L10 IrNb by PET-OMAD-S (machine-learned potential) -> K0 253 GPa [expt.: bulk modulus 301 GPa (CuAu type)]
trigonal ordered In0.5Al0.5N in P3m1 by PBEsol -> unit-cell parameter a 3.307 Å, lattice constant c 5.454 Å, crystal density 5.459 g/cm^3, average nearest-neighbor distance 1.954 Å
orthorhombic PdHfSi in Pnma by PBEsol -> mean atomic volume 15.7 Å³ per atom [expt.: volume 16.05 Å³/atom (diffraction)]
AuCu3-type Pd3Sc by PBEsol -> heat of formation -0.86 eV/atom
γ-CuTi-type AgTi, under biaxial strain of +1.5% in the (001) plane by EAM (force field) -> mean atomic volume 17.8 Å³ per atom [expt.: unstrained AgTi (P4/mmm): volume 17.17 Å³/atom (diffraction)]
orthorhombic ordered Sn0.25Si0.75O2 in Immm by r²SCAN (remark: doubtful: it includes the strain energy of another functional's geometry) -> mixing energy relative to SnO2 and SiO2 in the P42/mnm structure 128.1 meV atom⁻¹
zinc-blende GaAs in F-43m, -1% uniaxial strain along [110] by Tersoff (force field) -> strain energy 0.717 meV atom⁻¹, uniaxial stress (tension positive) -1.021 GPa
caesium silver bismuth chloride double perovskite in Fm-3m, at 1 gigapascals by LDA (VWN) -> theoretical smallest valence-to-conduction band gap at the same k-point 2.603 eV